DFT results

| crystal | space group | system | theory | remark | magnetic moment [Bohr magnetons per atom] | experiment |
|---|---|---|---|---|---|---|
| VTaSe4 | P-6m2 | +0.8% biaxial strain in the (0001) plane | GGA-PBEsol | - | 0.14 | - |
| monoclinic nickel phosphorus trisulfide (NiPS3) | No. 12 | -0.5% biaxial strain in the (001) plane | PBE+D3(BJ) | - | 0.00 | - |
| MnFe6Co | P4/mmm | -1.5% biaxial strain in the (001) plane | GGA-PBE | - | 2.02 | - |
| cubic Cs2H6MnTl | No. 225 | - | revPBE | - | 0.39 | - |
| tetragonal AlLa2MnO6 | No. 123 | - | HSE06 hybrid DFT | doubtful | 0.40 | - |
| KMoIn2F6 | Fm-3m | - | r2SCAN meta-GGA | - | 0.30 | - |
| Co4MgGe | P-6m2 | - | r2SCAN meta-GGA | - | 1.05 | - |
| rhombohedral AuMnS2 | No. 166 | - | r2SCAN meta-GGA | - | 0.00 | - |
| trigonal ordered VS1.5Te0.5 | No. 156 | on the lattice of Mo2S3Te | PBE+rVV10L | - | 0.28 | - |
| Nb3Ni4B7 | Cmcm | - | GGA-PBE | - | 0.00 | - |
| Fe5NiO8 | R-3m | +1% biaxial strain in the (0001) plane, other dimensions held | GGA-PBE | not the ground state; doubtful | 1.66 | - |
| rhombohedral bismuth manganite (BiMnO3) | No. 160 | -2% biaxial strain in the (11-20) plane | GGA-PBE | - | 0.80 | unstrained BiMnO3 (phase not stated): saturation moment per atom = 0.72 μB (polycrystal, bulk) |
| tetragonal Ba2NbO6Ru | No. 123 | -1.5% biaxial strain in the (110) plane | GGA-PBEsol | - | 0.10 | - |
| CoCu9Al2 | P-3m1 | at 2.5 GPa | LDA (VWN) | - | 0.11 | - |
| TiTa2NbCo8 | P3m1 | - | r2SCAN meta-GGA | doubtful | 0.74 | - |
| cubic molybdenum ditelluride (MoTe2) | No. 205 | - | r²SCAN+rVV10 | - | 0.68 | - |
| hexagonal CoRu2 | No. 189 | on the lattice of Ru2Pt | GGA-PBE | - | 0.46 | - |
| NiFe | Pm-3m | at 2.5 GPa | LAK | - | 1.92 | NiFe (alloy, Fm-3m) at ambient pressure: saturation moment per atom = 1.64 μB (magnetic induction) |
| cubic La2MnO6Ru | No. 225 | - | GGA-PBE | - | 0.40 | - |
| tetragonal Ba2MnNiO6 | No. 123 | +1% uniaxial strain along [110] | GGA-PBE | - | 0.40 | - |
| CdCl2-type CoCl2 | R-3m | -1.6% uniaxial strain along [11-20] | HSE06 hybrid DFT | - | 1.00 | - |
| NiMnSb | I-4m2 | - | GGA-PBE | not the ground state | 0.00 | NiMnSb (C1_b half-Heusler, F-43m): saturation moment per atom = 1.33 μB |
| orthorhombic CoHf2Pt3Si4 | No. 21 | - | GGA-PBEsol | - | 0.08 | - |
| gamma-cobalt orthosilicate | - | at 12 GPa | GGA-PBE | - | 0.86 | - |
| rhombohedral CaFe4O8Zn | No. 160 | -1.5% uniaxial strain along [1-100] | GGA-PBE | doubtful: the cells may differ in a second way, such as a distortion that only some of them made, so their differences needn't come from the stated change | 0.57 | - |
| orthorhombic AgCuInNi | No. 47 | on the lattice of PtAgCuIn | vdW-DF-cx | - | 0.00 | - |
| orthorhombic FeMn2PtZn4 | No. 47 | +2% uniaxial strain along [100], other dimensions held | GGA-PBEsol | - | 1.07 | - |
| tetragonal CrF6Nb | No. 139 | +4.5% biaxial strain in the (001) plane | GGA-PBE | - | 0.40 | - |
| monoclinic CoFeGe2 | No. 4 | - | GGA-PBEsol | - | 0.27 | - |
| cubic Ba8FeRh4 | No. 221 | - | GGA-PBE | - | 0.00 | - |
| AlTe4V | - | free-standing 2D crystal, +1.6% biaxial strain in its plane | HSE06 hybrid DFT | - | 0.15 | - |
| hexagonal praseodymium(III) oxide (Pr2O3) | No. 191 | - | GGA-PBEsol | - | 0.79 | - |